| crystal | symmetry | case | theory | remark | result | experiment |
|---|---|---|---|---|---|---|
| α-cristobalite SiO2(101) with 4.9 F per nm² | - | reaction Si* + F* + HI(g) → SiI* + HF(g) at a top Si atom (originally bonded to 3 O and 1 F), 1.63 nm² cell | RPBE//r²SCAN+rVV10 | not checked against measurements | energy change on ligand uptake 0.76 eV | - |
| organosilicate glass (SiCOH) with two methyl groups to three Si (modelled as Si27C18O45H54) | - | reaction Si-O + HF → Si-F + H-O of one molecule with one Si-O bond, at one 1.63 Å bond picked for a low transition state, with the attacked Si bonded to 3 O and 1 C, and the leaving O to 2 Si at an angle of 134° to the bond | r²SCAN+rVV10 | barely checked against measurements; the glass is a bond-switching model; probably about 0.2 eV too low, to judge by coupled cluster on molecules; the highest of 2 saddles | E$_{TS}$ (vs. free gas + empty glass) 0.56 eV; reaction barrier measured from the molecule's most stable state beside the bond 1.00 eV | - |
| W | Im-3m | O trapped at a vacancy, O next to 5 W, including the vacancy's formation, O taken from H2O with release of H2 | PBEsol on rescaled r²SCAN geometries | not checked against measurements | heat of solution without zero-point correction 3.54 eV; dissolution energy with r2SCAN zero-point correction 3.32 eV | - |
| C | Fd-3m | interstitial Cl, charge -1 | PBEsol (partly with r²SCAN force constants) + T-matrix | not checked against measurements; from a small supercell, whose images affect the defect strongly | phonon-scattering resonance frequency f$_{res}$ 7.2 THz | - |
| Si$_{28}$B$_{24}$N$_{54}$C$_{8}$H$_{10}$ model of amorphous SiBCN with 8 at.% hydrogen | - | reaction Si-C + NH3 → Si-NH2 + H-C of one molecule with one Si-C bond, at one 1.93 Å bond picked for a low transition state, with the attacked Si bonded to 3 N and 1 C, and the leaving C to 2 B and 2 Si at angles of 95°, 112° and 129° to the bond, with the molecule beside it, before it reacts | r²SCAN+rVV10 | the glass is a bond-switching model | distance between the attacked Si and the leaving C 2.00 Å; separation between the Si under attack and the incoming molecule's N 1.96 Å; distance d(N–H) between the molecule's N and the H being transferred 1.03 Å; C(leaving)–H(transferred) distance 2.91 Å | - |
| gaseous Ir(dmae) | - | name: (2-dimethylaminoethoxo)iridium | ωB97M-V//ωB97X-D3(BJ) | not checked against measurements | VIE 6.19 eV; adiabatic ionization energy 6.08 eV; vertical electron affinity (VEA) 0.09 eV | - |
| glassy In$_{2}$O$_{3}$ | - | In atom (neighbours O at 2.08, 2.13, 2.17 and 2.24 Å; H at 1.89 Å; nearest metal In at 3.17 Å; 1.88 Å from the defect) at an O vacancy holding one H (charge +1; as H on metal; the missing O was bonded to 3 In; nearest metals In at 1.9 Å, In at 2.0 Å, In at 2.9 Å, In at 3.6 Å and In at 3.7 Å) | r²SCAN | not checked against measurements; a learned potential made the glass; without the cell's charged background, about 0.2 eV higher per unit of positive charge; with the core hole its sign may differ | initial-state In 1s binding energy relative to the average for indium in the defect-free film 0.78 eV; In 1s BE shift (initial state only, same atom, defective minus pristine) 0.60 eV | - |
| NiB | Cmcm | - | RPBE//rev-vdW-DF2 | not checked against measurements | ΔE$_{f}$ -0.2 eV/atom | formation enthalpy = -46 kJ/mol (quoted from thermochemical reference data) |
| clean (0001) facet of Ru | - | reaction [C6H17N2Si]* + Hf(OtBu)4 → OtBu* + [C6H17N2Si]Hf(OtBu)3* (Hf(OtBu)4 = tetrakis(tert-butoxo)hafnium) at a full inhibitor layer of bis(dimethylamino)dimethylsilane (bound by SiMe2(NMe2)2 → SiC6H17N2* + ½ H2; 1.9 per nm²), 1.57 nm² cell | r²SCAN+rVV10 | not checked against measurements; a structure isn't fully relaxed; from a constrained structure, not a true saddle | transition-state level, with the zero of energy at the separated reactants 3.13 eV; activation barrier relative to the adsorbed state 4.07 eV | - |
| H-covered Ge(001)-(2×1) with one P atom as the other half of the first atom's dimer | - | reaction H* + H* → H2(g) (recombinative desorption) at neighbouring atoms of two dimers in one row (Ge-H and Ge-H), no H on P, 2.56 nm² cell | r²SCAN+rVV10 | - | ΔZPE‡ -0.09 eV; zero-point energy correction to the reaction energy to the separated products -0.14 eV | - |
| glassy InGaZnO$_{4}$ | - | O atom (bonded to 2 In and 1 Ga; to 2 In and 2 Ga without the defect; 2.79 Å from the defect) at an O vacancy holding two H (charge +2; as one H on metal and a hydroxyl; the missing O was bonded to 1 Ga and 3 Zn; nearest metals Zn at 1.8 Å, Zn at 1.9 Å, Zn at 2.7 Å, Ga at 3.1 Å and In at 3.4 Å) | r²SCAN | such values missed their lab check; a learned potential made the glass | C_Q(¹⁷O) 4.00 MHz; quadrupolar asymmetry parameter η$_{Q}$ 0.77 | - |
| V_N near the a-Al$_{2}$O$_{3}$/a-Si$_{3}$N$_{4}$ interface | - | 0.3 Å into the amorphous Si3N4 from interface 1, total charge +2, reaction: H in the N vacancy → the vacancy + H on a nearby anion | r²SCAN | one path at one site in one model; only H's modes are counted; not checked against measurements | ZPE correction to the forward barrier (H) -0.088 eV; zero-point energy contribution to the forward reaction barrier for deuterium -0.062 eV; ΔZPE‡_rev (H) -0.156 eV; ZPE correction to the reverse activation energy (D) -0.110 eV; zero-point energy correction to the reaction energy, with hydrogen 0.068 eV; ZPE correction to the reaction energy (D) 0.048 eV | - |
| electron-attachment-induced fragmentation of vapor-phase YOCl into YCl⁻ and neutral O | - | - | B2GP-PLYP-D3(BJ)//ωB97X-D3(BJ) | not checked against measurements | thermodynamic threshold (T = 0 K) 6.11 eV | - |
| [MoO$_{4}$]²⁻(aq) + C$_{6}$H$_{5}$NO$_{2}$(aq) ⇌ [MoO$_{3}$(C$_{6}$H$_{4}$NO$_{2}$)(OH)]²⁻(aq) | - | ligand, in any protonation state: picolinate | ωB97M-V/C-PCM//B3LYP-D4 with no outer waters | not checked against measurements, and ωB97M-V/SMD's mean absolute error on binding constants is 8.1 log units | log_10 K (25 °C) 1.3 | - |
| amorphous phase of In-Ga-Zn-O with 1:1:2 cation stoichiometry | - | O atom (neighbours Ga at 1.87 Å (which has 4 O), Zn at 1.92 Å (3 O), Zn at 2.03 Å (4 O), In at 2.52 Å (6 O); 3.32 Å from the defect) at an O vacancy (charge +1; the missing O was bonded to 2 In and 2 Zn; nearest metals Zn at 1.7 Å, In at 2.3 Å, In at 2.8 Å, Zn at 3.1 Å and Ga at 3.1 Å) | HSE06 on r²SCAN geometries | a learned potential made the glass; it may ionize in a larger cell; this form is never the stable one in HSE06 | integrated s spin density within the atom's PAW sphere 0.012 electrons; p-projected spin density integrated over the atomic PAW sphere 0.076 electrons | - |
| an isolated pair of neutral In and Hf atoms | - | lowest electronic state found, positive if the Hf end is positive | scalar-relativistic r²SCAN | - | dipole moment at a separation of 0.9 Å 5.09 D; dipole moment at a separation of 1 Å 0.82 D; dipole moment at a separation of 1.1 Å 1.42 D; dipole moment at a separation of 1.2 Å 2.01 D; dipole moment at a separation of 1.3 Å 2.39 D; dipole moment at a separation of 1.4 Å 2.48 D | - |
| gaseous B(O)H | - | name: hydridooxoboron | ωB97M-V//ωB97X-D3(BJ) | - | weight of O-centered 2p orbitals in the vertical-ionization hole orbital 77 %; weight of B-centered 2p orbitals in the vertical-ionization hole orbital 19 %; r$_{rms}$ of the orbital vacated on vertical ionisation 0.9 Å | - |
| molybdenum–silver neutral-atom pair in isolation | - | lowest electronic state found, head-on collision, by centre-of-mass energy | scalar-relativistic ωB97M-V | not checked against measurements | distance of closest approach at 1000 eV 0.692 Å; distance of closest approach at 3000 eV 0.4912 Å | - |
| TiAl$_{3}$ | I4/mmm | Cu dopant on an Al site, the lowest of the inequivalent sites, rich limits set by the pure elements or spontaneous vacancies, ignoring other compounds | RPBE on r²SCAN geometries | not checked against measurements | heat of solution of bulk copper at the Ti-rich limit 0.14 eV; heat of solution of bulk copper at the Al-rich limit 0.66 eV | - |
| 4H-SiC | - | I dopant on a C site, 4H polytype, hexagonal (h) C site, charge +3 | PBEsol (partly with r²SCAN force constants) + T-matrix | not checked against measurements; the defect's scattering is probably a little low; a weak resonance can come from the cell's size; from a small supercell, whose images affect the defect strongly | phonon-scattering resonance frequency f$_{res}$ 3.7 THz | - |
| gaseous CBr2I2 | - | name: dibromodiiodomethane | binary-encounter-Bethe (BEB) theory on Hartree-Fock orbitals with an ωB97M-V threshold | not checked against measurements | maximum total electron-impact ionization cross section 19.4 Å²; electron ionization (EI) cross-section peak energy 60 eV | - |
| Mg3Ru2 | P4132 | r2SCAN structure | r²SCAN+SOC + Boltzmann transport with a constant relaxation time | the same calculation in r2SCAN missed its lab check on Hall coefficients for a constant mean free path; the mean Hall coefficient's sign depends on the scattering that is assumed | ordinary R$_{H}$ at 295 K (low-field limit, negative if electron-like) -0.773 ×10⁻¹⁰ m³/C | - |
| polar orthorhombic (Pca21) HfO2 with Ta on 6.25% of the cation sites and N on 3.12% of the anion sites | - | stress-free, one quasi-random Hf30Ta2O62N2 cell, single domain, axis 1 the long one and 3 along the polarization as counted from fluorite | HSE06 | not checked against measurements | piezoelectric strain coefficient d$_{33}$ -1.3 pm/V; piezoelectric strain coefficient d$_{31}$ -4.9 pm/V; piezoelectric strain coefficient d$_{32}$ -1.6 pm/V; piezoelectric strain coefficient d$_{15}$ -4.3 pm/V; piezoelectric strain coefficient d$_{24}$ 6.0 pm/V; effective piezoelectric coefficient d33,f of a clamped film along c -3.06 pm/V | - |
| reaction SiI* → I* + Si* on Ru/Si-terminated CsCl-type RuSi(110) | - | - | optB88-vdW//rev-vdW-DF2 | not checked against measurements | reaction energy with each species adsorbed separately -0.04 eV | - |
| adlayer of SiF on the Si-terminated (111) surface of NiSi$_{2}$ | - | 1.15 nm² cell | rev-vdW-DF2 | - | work function Φ at 0.9 nm⁻² 4.95 eV; average Bader charge per adsorbate at a coverage of 0.9 nm⁻² -0.01 e; work function Φ at 5.2 nm⁻² 5.86 eV; average Bader charge per adsorbate at a coverage of 5.2 nm⁻² 0.04 e; work function Φ at 7.8 nm⁻² 5.75 eV; average Bader charge per adsorbate at a coverage of 7.8 nm⁻² 0.09 e | - |
| Si(100)-(2×1), with one H on each dimer atom | - | etch step (*Si)2(*SiH)SiF + HF(g) + NH3(g) → (*Si)2SiF2 + *SiH2 + NH3(g) (HF breaking the Si-Si dimer bond, with NH3 as the proton's relay), 1.18 nm² cell | ωB97M-V//r²SCAN+rVV10 | r2SCAN+rVV10 missed its lab check on barriers; a higher saddle may lie on the way; the saddle covers only a later part of the step | E$_{a}$ from the adsorbed state 0.47 eV; relative energy of the transition state, with the separated reactants as zero -0.46 eV | - |
| Bi-doped SiGe (F-43m, 8.7×10²⁰ cm⁻³, 3.7% of Ge sites substituted) | - | ordered alloy, periodic array of neutral dopants, at the undoped r2SCAN lattice, no spin-orbit coupling | LAK on r²SCAN geometries | not checked against measurements | ΔE$_{VBM}$ (doped minus undoped, host cores aligned) -0.026 eV; remaining spectral weight at the top of the valence band 99 %; percentage contribution of bismuth to the valence band maximum (VBM) 3.4 %; dopant-induced CB edge shift (host-core reference) -0.092 eV; fraction of spectral weight preserved at the conduction band edge 92 %; proportion of the CBM wavefunction residing on Bi 6.3 % | - |
| ZrTe$_{3}$ | P2$_{1}$/m | r2SCAN structure, axes b < a < c | r²SCAN + Boltzmann transport with a constant mean free path | this method missed its lab check; without dispersion, so weakly bound layers or chains may lie too far apart; so anisotropic that a polycrystal's value can lie far from the mean; numerically unsure, as it hardly conducts in one direction | 1/(e·abs(mean R$_{H}$)) at 295 K 0.270 ×10²² cm⁻³ | - |
| F-terminated m-ZrO$_{2}$(-111) (18.0 F nm⁻²) | - | reaction Zr(HCOO)4* → Zr vacancy + Zr(HCOO)4(g) at a top Zr atom (originally bonded to already come out onto the surface, 6.4 Å from its site, and has 6 F), in a rebuilt form of the surface, 1.33 nm² cell | HSE06-D3(BJ)//r²SCAN+rVV10 | not checked against measurements; includes a rearrangement of the surface; the surface has many rebuilt forms, and lower ones may exist; the surface is metastable, as it has a lower form | E$_{des}$ of the etch product 3.97 eV | - |
| amorphous Si$_{3}$N$_{4}$, surface groups: 4.3 NH$_{2}$/nm² + 4.3 NH/nm² | - | reaction N-H* + Ru(EtCp)2 → N-Ru(EtCp)* + EtCpH (Ru(EtCp)2 = bis(ethylcyclopentadienyl)ruthenium) at a full inhibitor layer of methanesulfonic acid (bound by MeSO3H + NH2* → CH3SO3* + NH3; 3.4 per nm²), 1.16 nm² cell, gas at 10 Pa | transition-state theory on r²SCAN+rVV10 | not checked against measurements; a higher saddle may lie on the way; its edge-sharing tetrahedra may be unusually reactive; one patch of a glass that a learned potential made; the slab has a lower form; with estimated vibrations | common logarithm of the net per-site reaction rate in s⁻¹ at 150 °C, competition from other reactions ignored -43.8; common logarithm of the net per-site reaction rate in s⁻¹ at 250 °C, competition from other reactions ignored -35.7; common logarithm of the net per-site reaction rate in s⁻¹ at 350 °C, competition from other reactions ignored -30.2 | - |
| first intermediate in the aqueous cleavage of the Si-N bond of Si(NH2)3-NHCH3 (a cluster model of SiCN) by acid hydrolysis with H3O⁺ | - | 3 further explicit waters, etchant at 1 mol/L, associative path; at this point: adduct | ωB97M-V/SMD//B3LYP-D4 | - | Si-N Wiberg bond order (bond to the leaving group) 0.45; IAO charge on the central Si atom 1.71 e; IAO charge on the leaving N -0.62 e; Wiberg bond index of the newly formed Si–O bond 0.38 | - |
| Ag/MgO(100) (single adatom, bare surface) | - | unreacted with the surface | rev-vdW-DF2 | the same calculation in r2SCAN+rVV10 missed its lab check | adsorption energy relative to the isolated gas-phase atom (positive = exothermic) 0.57 eV | - |